crystal & symmetry & functional & bulk elastic modulus [GPa] & measured \\
\hline
NiNbO$_3$ & #2 & r2SCAN+rVV10 & 197 & - \\
Sc4Bi2O & I4/mmm & r2SCAN+rVV10 & 82 & - \\
majindeite (Mg$_2$Mo$_3$O$_8$) & - & r²SCAN & 180 & - \\
Li4Cr5F30 & P-1 & r2SCAN+U+rVV10 & 25 & - \\
K2Na6ThTe6 & R-3 & r2SCAN+rVV10 & 26 & - \\
La9Pt26B10 & I4/mmm & r²SCAN & 163 & - \\
CaSe2 & Pa-3 & r2SCAN+rVV10 & 43 & - \\
Fe$_6$Ni$_{16}$Si$_7$ & #225 & r²SCAN & 205 & - \\
brannerite-type ZnV$_2$O$_6$ & #12 & r²SCAN & 61 & bulk modulus = 129 GPa (monoclinic ambient phase, 300 K, high-pressure synchrotron powder XRD) \\
Pd$_{36}$B$_7$ & #5 & r²SCAN & 173 & - \\
Rh$_3$Se$_8$ & #148 & r²SCAN & 87 & - \\
(AsH$_3$)(H$_2$S)$_3$(As$_4$S$_4$)$_4$ & #1 & r2SCAN+rVV10 & 10 & - \\
2H-VS$_2$ & #194 & r2SCAN+rVV10 & 49 & - \\
orthorhombic Ba2CeCu4O8 & Cmmm & r²SCAN & 125 & - \\
ZnBe3Se3S & Pmn21 & r²SCAN & 79 & - \\
TiOsIrGa & #216 & r²SCAN & 263 & - \\
Sr$_9$Lu$_2$Bi$_2$Se$_9$ & #12 & r²SCAN & 45 & - \\
NbNiPd$_2$ & #139 & r²SCAN & 221 & - \\
K$_5$LiIn$_2$NHS$_5$ & #2 & r2SCAN+rVV10 & 25 & - \\
Ta4Co8Ga3Al & I4/mmm & r²SCAN & 218 & - \\
Y$_3$Ni$_2$C$_4$I & #38 & r²SCAN & 88 & - \\
SrPt & Fm-3m & r²SCAN & 48 & - \\
CaBi2O4 & C2/m & r2SCAN+rVV10 & 56 & - \\
Pt$_3$InSn$_5$ & #15 & r²SCAN & 106 & - \\
CoN & #216 & r²SCAN & 198 & - \\
Pd$_{16}$Se$_3$ & #21 & r²SCAN & 94 & - \\
RbBaZrNbO$_6$ & #129 & r²SCAN & 159 & - \\
CrCo6Be5 & Cmmm & r²SCAN & 230 & - \\
GeVO4 & Cmmm & r²SCAN & 262 & - \\
Al$_3$Ti$_8$N$_7$ & #166 & r²SCAN & 218 & - \\
ordered Sc$_{0.125}$Al$_{0.875}$N & #8 & r²SCAN & 199 & - \\
MoSiO$_2$(PO$_4$) & #14 & r2SCAN+U+rVV10 & 103 & - \\